crystal; space group; expt.; method; calculated bandgap [eV]
SrZr₂N₃ (strontium zirconium nitride); P3̄m1; -; r2SCAN+rVV10; 0.0
KCuHfTeS2; Cmcm; -; DFT-HSE06; 0.5
Ca₃Lu₂Ni₂ intermetallic; Cmmm; -; DFT-r2SCAN; 0.0
Y₂PtAu intermetallic; Fm3̄m; -; DFT-PBEsol; 0.0
ThPb₂Si₂O₈; R3̄m; -; DFT-HSE06; 5.2
Rb₂BiReO₆ (rubidium bismuth rhenium oxide); R3m; -; DFT-HSE06; 3.7
cesium sulfide; Fm3̄m; -; DFT-HSE06; 2.9
α-uranium trioxide; P3̄m1; UO3 (P-3m1): band gap 2.26 eV (film, UV-vis spectroscopy); DFT-HSE06; 3.0